[r2SCAN+rVV10] Pt2Se3Te [C2/m], sheet, 1 layer: VBM depth below vacuum = 5.39 eV
[HSE06] NaHgPO4 [Cmcm], As_P, substituted fraction x = 1/4: computed width of the largest electronic gap close to E_F = 3.182 eV, computed occupied-unoccupied gap = 3.182 eV
[r²SCAN] pyrochlore Ca2Ru2O7 (remark: doubtful: the cells may be in different spin or electronic states, so their differences needn't come from the stated change): cell length a = 10.16 angstrom [observed: a = 10.197 Å (cubic pyrochlore, single crystal, 300 K, single-crystal X-ray diffraction)]
[MACE-MPA-0 (machine-learned potential)] Tl2HgSnTe4 [I-42m]: ΔH_f = -0.27 eV atom⁻¹